Computed values

When Sb2AsTe in C2/m (P2/m order with 50% unlike pairs) is calculated with RPA@r2SCAN (remark: doubtful: it includes the strain energy of another functional's geometry), the energy relative to the ordered R-3m structure is 1.424 meV per atom.

When C4H12Br4FeP in F-43m, no. 216 is calculated with HSE06+D3, the volume per atom is 15.7 Å³/atom.

When Al2 In2 N5 Y1 in I-4m2, no. 119 is calculated with PET-OMAD-S (machine-learned potential), the modulus of rigidity (Hill average) is 51.31 GPa, the E_Hill is 138.0 GPa, the C11 is 272.4 GPa, the C12 is 69.46 GPa, the C13 is 114.9 GPa and the C33 is 197.7 GPa.

We ran r2SCAN on Cd1 Ge1 O6 Te1 in P312, no. 149 and found that its direction-averaged hole mass mh (harmonic mean) is 1.192 mₑ, its modulus of rigidity (Hill average) is 61.45 GPa, its E_Hill is 160.7 GPa, its C11 is 309.8 GPa and its C12 is 143.3 GPa.

We ran HSE06 on In1 P2 Zn2 in I4/mmm, no. 139 and found that its volume per atom is 19.9 Å³/atom.

We ran r2SCAN on TaMnCo2 in P4/mmm (spins up-up-down) (remark: doubtful: it includes the strain energy of another functional's geometry) and found that its relative total energy (ferromagnetic start = 0) is 214.4 meV per Mn atom.

When Au in Fm-3m, no. 225 (+1.2% [110] uniaxial strain) is calculated with HSEsol, the calculated band gap Eg is 0.00 eV. In experiments on unstrained Au (Fm-3m), the band gap is 0 eV (a metal, no gap).

We ran PBEsol on CsCl-type GeTe and found that its density of electronic states g(E) within roughly 0.2 eV on either side of the Fermi level is 0.632 states/eV per atom and its avg. Fermi velocity vF is 10.18 10⁵ m/s.

When MoAg in R-3m is calculated with r2SCAN, the density is 10.39 g/cm3, the average nearest-neighbor distance is 2.756 Å, the unit-cell edge length a is 2.756 Å, the c-axis length is 14.86 Å and the min. NN distance for Mo is 2.756 Å.

When Al1 In2 P2 Sb1 in P-3m1, no. 164 is calculated with RPA@r2SCAN, the ΔHf is -0.14 eV per atom.

We ran PET-MAD-S 1.6+D3(BJ) (machine-learned potential) on As1 Cd2 Ge1 P3 Si1 in P1, no. 1 and found that its volume per atom is 22.1 Å³/atom.

When Sb1 Sc1 V1 in I4/mmm, no. 139 is calculated with MS0, the volume per atom is 19.4 Å³/atom.

When Xe in P63/mmc, no. 194 ((0001) plane strained biaxially by -1.2%) is calculated with LDA, the strain energy Es is 1.142 meV per atom and the average in-plane normal stress (+ tensile, − compressive) is -0.204 GPa.

We ran PET-OMat-S (machine-learned potential) on Cr1 Ru6 Sn1 in P4/mmm, no. 123 and found that its modulus of rigidity (Hill average) is 91.68 GPa, its E_Hill is 243.3 GPa, its C11 is 328.4 GPa, its C12 is 189.9 GPa, its C13 is 193.0 GPa and its C33 is 301.3 GPa.

When Al1 Sc12 Sn3 in P4/mmm, no. 123 is calculated with BEEF-vdW, the volume per atom is 22.6 Å³/atom.

We ran LDA on Al3 Co3 Ti2 in R-3m, no. 166 (remark: doubtful: it includes the strain energy of another functional's geometry) and found that its ΔHf is -0.39 eV per atom.

We ran r2SCAN on Cd2 Ir3 Ni3 in Pmmm, no. 47 and found that its density is 14.39 g/cm3, its average nearest-neighbor distance is 2.672 Å, its unit-cell edge length a is 3.720 Å, its cell length b is 3.856 Å, its c-axis length is 7.865 Å and its ⟨dNN⟩ (Ir site, 12-fold coordination) is 2.718 Å.

When MnCo2Pb in Fm-3m is calculated with r2SCAN, the density of electronic states g(E) within roughly 0.2 eV on either side of the Fermi level is 0.657 states/eV per atom, the avg. Fermi velocity vF is 3.919 10⁵ m/s, the spin polarisation of the electronic states near the Fermi level is -26.01 % and the maximum local spin moment is 3.591 μ_B.

We ran PBEsol on ramsdellite-type TiO2 (-1.5% [010] uniaxial strain) and found that its volume per atom is 11.2 Å³/atom. Measurements on unstrained TiO2 (Pnma) find a volume of 11.43 Å³/atom (diffraction).

We ran MACE-MPA-0 (machine-learned potential) on Ir8Si in I4/mmm and found that its volume per atom is 14.2 Å³/atom.

When PdIn2 in I4/mcm is calculated with HSE06, the calculated band gap Eg is 0.00 eV.

When Co1 Ge1 Mn1 Rh1 in F-43m, no. 216 (+2% strain along [111], no Poisson relaxation) is calculated with PBEsol, the calculated band gap Eg is 0.00 eV.

When Sc6RuSe2 in P-62m is calculated with SevenNet-0 (machine-learned potential) (remark: without LO-TO splitting), the maximum zone-center phonon frequency (no LO-TO splitting) is 228 1/cm.

When Cl6 Co1 Rh1 in R-3, no. 148 is calculated with PBEsol, the ΔHf is -0.57 eV per atom.

We ran HSE06 on Ag1 Ti2 in I4/mmm, no. 139 and found that its volume per atom is 17.1 Å³/atom.

We ran MACE-MPA-0 (machine-learned potential) on Al1 As1 O4 in C2221, no. 20 and found that its volume per atom is 16.8 Å³/atom. Experimentally, Al1 As1 O4 (P3121) has a volume of 13.61 Å³/atom (173 K, diffraction).

When NbCoNiAl in P-43m is calculated with PBEsol, the density is 7.654 g/cm3, the average nearest-neighbor distance is 2.548 Å and the unit-cell edge length a is 5.907 Å.

We ran r2SCAN on B6 Nb4 W1 in Cmmm, no. 65 and found that its density of electronic states g(E) within roughly 0.4 eV on either side of the Fermi level is 0.305 states/eV per atom.

When Pd2AuAl in P4/mmm is calculated with r2SCAN, the C13 is 150.1 GPa, the C33 is 198.0 GPa, the C44 is 72.52 GPa, the polycrystalline Poisson's ratio ν (Hill average) is 0.366, the longitudinal acoustic velocity (polycrystalline average) is 4.412 km/s and the speed of sound (shear waves, polycrystal) is 2.030 km/s.

When Ru2Al3 in I4/mmm (-1.5% uniaxial strain along [100]) is calculated with SevenNet-l3i5 (machine-learned potential), the volume per atom is 13.8 Å³/atom.

We ran r2SCAN+rVV10 on Hf1 S2 in R-3m, no. 166 (remark: doubtful: it includes the strain energy of another functional's geometry) and found that its ΔHf is -1.88 eV per atom.

We ran EAM (force field) on Co3 Ni2 Pd1 Pt2 in Pmmm, no. 47 (+1.2% [001] uniaxial strain) and found that its volume per atom is 12.3 Å³/atom.